{"compound": "LiPO₃", "space_group": "Cc, no. 9", "method": "hybrid DFT (HSE06)", "calculated energy gap [eV]": 7.69}
{"compound": "Tl₃Cu₂Se₃", "space_group": "P4mm, no. 99", "method": "DFT (r2SCAN)", "calculated energy gap [eV]": 0.00}
{"compound": "TlAg₂AlTe₄", "space_group": "I4̄, no. 82", "method": "r2SCAN+rVV10", "calculated energy gap [eV]": 0.49}
{"compound": "LiPa₃S₈", "space_group": "Amm2, no. 38", "method": "HSE06 with spin-orbit coupling", "calculated energy gap [eV]": 1.74}
{"compound": "BiNbO₄", "space_group": "I4₁/a, no. 88", "experiment": "BiNbO4 (phase not stated): band gap = 3.5 eV", "method": "hybrid DFT (HSE06)", "calculated energy gap [eV]": 4.02}
{"compound": "KPt₂Si₂", "space_group": "I4/mmm, no. 139", "method": "DFT (r2SCAN)", "calculated energy gap [eV]": 0.00}
{"compound": "ZrBeP₂", "space_group": "P3m1, no. 156", "method": "hybrid DFT (HSE06)", "calculated energy gap [eV]": 0.00}
{"compound": "NaPF6", "space_group": "Fm-3m", "method": "hybrid DFT (HSE06)", "calculated energy gap [eV]": 9.80}
{"compound": "YPd₂Si", "space_group": "Pnma, no. 62", "method": "DFT (r2SCAN)", "calculated energy gap [eV]": 0.00}
{"compound": "BaSn(PO4)2", "space_group": "R-3", "experiment": "BaSn(PO4)2 (C2/m): optical gap = 3.65 eV (UV absorption edge, UV-Vis absorption)", "method": "DFT (r2SCAN)", "calculated energy gap [eV]": 4.77}
{"compound": "CdIn2SnTe4", "space_group": "I222", "method": "r2SCAN+rVV10", "calculated energy gap [eV]": 0.00}
{"compound": "KZnScSe₃", "space_group": "Cmcm, no. 63", "method": "r2SCAN+rVV10", "calculated energy gap [eV]": 1.93}
{"compound": "CsInTe₂", "space_group": "I4̄m2, no. 119", "experiment": "CsInTe2 (I4/mcm): band gap = 2.16 eV", "method": "hybrid DFT (HSE06)", "calculated energy gap [eV]": 1.50}
{"compound": "Eu2SnF6", "space_group": "P-3m1", "method": "r2SCAN+rVV10", "calculated energy gap [eV]": 0.00}
{"compound": "AgGaSiTe₄", "space_group": "I4̄, no. 82", "method": "r2SCAN+rVV10", "calculated energy gap [eV]": 1.44}
{"compound": "K₂HgSe₂", "space_group": "I4/mmm, no. 139", "method": "hybrid DFT (HSE06)", "calculated energy gap [eV]": 2.49}
{"compound": "Cs2LaAcO4", "space_group": "P-3m1", "method": "hybrid DFT (HSE06)", "calculated energy gap [eV]": 4.08}
{"compound": "MgZnSn2O6", "space_group": "R3", "method": "DD-r2SCANH with spin-orbit coupling", "calculated energy gap [eV]": 4.73}
{"compound": "LiY2AgO4", "space_group": "C2", "method": "DD-r2SCANH with spin-orbit coupling", "calculated energy gap [eV]": 2.88}
{"compound": "Ce2RuN4", "space_group": "I4/mmm", "method": "DFT (r2SCAN)", "calculated energy gap [eV]": 0.00}
{"compound": "KTlSe", "space_group": "P2₁/m, no. 11", "method": "DFT (r2SCAN)", "calculated energy gap [eV]": 1.75}
{"compound": "BiAsO₄", "space_group": "I4₁/a, no. 88", "method": "r2SCAN+D4", "calculated energy gap [eV]": 3.57}
{"compound": "TiMoB4", "space_group": "Immm", "method": "DFT (PBEsol)", "calculated energy gap [eV]": 0.00}
{"compound": "Nb₃Ga₂", "space_group": "P4/mbm, no. 127", "method": "r2SCAN+rVV10", "calculated energy gap [eV]": 0.00}
{"compound": "KNaZnO2", "space_group": "C2/m", "method": "DD-r2SCANH with spin-orbit coupling", "calculated energy gap [eV]": 5.02}
{"compound": "cinnabar-type HgSe", "space_group": "P3₂21, no. 154", "experiment": "HgSe (F-43m): band gap = 0.0 eV (zero-gap material)", "method": "optB86b-vdW", "calculated energy gap [eV]": 0.67}
{"compound": "ThMgH₆", "space_group": "R3̄m, no. 166", "system": "start: r²SCAN", "method": "GW (G₀W₀@r2SCAN)", "calculated energy gap [eV]": 3.74}
{"compound": "SrAlHO₂", "space_group": "Pmma, no. 51", "method": "DFT (r2SCAN)", "calculated energy gap [eV]": 3.53}
{"compound": "BaS₃", "space_group": "P4̄2₁m, no. 113", "system": "start: r²SCAN", "experiment": "BaS3 (P-421m): band gap = 2.51 eV (nanostructure, diffuse reflectance)", "method": "GW (G₀W₀@r2SCAN)", "calculated energy gap [eV]": 3.02}
{"compound": "RaPb2Cl6", "space_group": "Immm", "method": "DD-r2SCANH with spin-orbit coupling", "calculated energy gap [eV]": 5.30}
{"compound": "HgTe₂O₅", "space_group": "P2₁, no. 4", "method": "r2SCAN+rVV10", "calculated energy gap [eV]": 2.43}
{"compound": "BaPoO₃", "space_group": "R3̄c, no. 167", "method": "hybrid DFT (HSE06)", "calculated energy gap [eV]": 0.19}